Simulation summary

compound; symmetry; case; theory; remark; result; measured
Sc2Zr (100) surface; C2/m, no. 12; -; DFT-r2SCAN; -; surface energy 1.22 J/m2; -
LiNbTeO6; R3, no. 146; -; DFT-HSE06; -; theoretical least direct gap 4.26 eV; -
MgCd3Se4; P-43m; element: Se; r²SCAN+rVV10; -; energy of a vacancy of Se in a face 2.34 eV; -
Y2AlS (101) surface; Cmcm, no. 63; -; DFT-r2SCAN; -; surface energy 0.90 J/m2; -
YAu4Zn6; P-6m2; -; DFT-r2SCAN; -; volume 17.5 Å³/atom; -
La15Ni8O32; Cm, no. 8; native O interstitial (O_i); DFT-r2SCAN; -; "volume that one added O atom takes up 6.3 Å³; change of the cell's net moment with one O atom added 0.00 μB; size of the change of volume on adding one O atom 6.26 Å³"; -
Hf36SnSi17C18; P-6m2, no. 187; -; DFT-r2SCAN; -; formation energy -0.84 eV/atom; -
Ga7BN8; Cm, no. 8; -; DFT-r2SCAN; -; magnetic moment 0.00 μB/atom; -
rock-salt indium arsenide (210) surface; -; -; DFT-r2SCAN; -; surface energy 0.50 J/m2; InAs (F-43m): surface energy = 0.43 J/m² (single crystal, (110) face, indentation)
magnesium alanate; P-3m1, no. 164; -; DFT-HSE06; -; theoretical band gap 5.75 eV; -
HfVO4; C2/m, no. 12; -; DFT-HSE06; -; "theoretical least direct gap 3.21 eV; density 6.28 g/cm³; energy above competing phases 26 meV/atom"; -
KCu2S3 (131) surface; Cmcm, no. 63; -; DFT-r2SCAN; -; surface energy 0.27 J/m2; -
Rb2Ag2ZrSe4; C222; -; r²SCAN+rVV10; -; bulk modulus 26 GPa; -
W3Mo4; I4/mmm, no. 139; interstitial H (H_i); DFT-r2SCAN; -; "binding energy of one added H atom -0.64 eV; volume that one added H atom takes up 3.1 Å³; change of the cell's net moment with one H atom added 0.00 μB"; -
Sc2Ni2Si; Immm; (112) surface, no spin; DFT-PBEsol; -; work function 3.88 eV; -
Be2PbGeP4 (103) surface; I-4, no. 82; -; DFT-r2SCAN; -; surface energy 0.85 J/m2; -
Hf4N5 (001) surface; I4/m, no. 87; -; DFT-r2SCAN; on (001), next to Hf and N; "barrier to splitting adsorbed H2 in r2SCAN 0.48 eV; barrier to splitting gaseous H2 in r2SCAN 0.36 eV; energy of H2's fragments side by side in r2SCAN -0.13 eV; transition-state energy for splitting H2 in r2SCAN 0.36 eV"; -
RbSrBO3; P63/mmc, no. 194; -; DFT-r2SCAN; -; magnetic moment 0.00 μB/atom; -
ScInN2 (110) surface; Pmc21, no. 26; -; G0W0@r²SCAN, with the vacuum from r²SCAN; -; "ionisation energy by G0W0 5.56 eV; electron affinity by G0W0 2.78 eV"; -
magnesium metavanadate; C2/m, no. 12; -; HSEsol; -; volume 12.8 Å³/atom; volume = 11.28 Å³/atom (diffraction)
Sc2PdCu (110) surface; P4/mmm, no. 123; -; DFT-r2SCAN; -; surface energy 1.33 J/m2; -
EuMoO4; I41/a; -; DFT-r2SCAN; -; bulk modulus 81 GPa; -
Ba4CeTiO8; Cmmm, no. 65; -; DFT-r2SCAN; -; volume 17.0 Å³/atom; -
ilmenite-type zinc metagermanate; -; -; DD-RSH-CAM with spin-orbit coupling; -; theoretical band gap 5.83 eV; -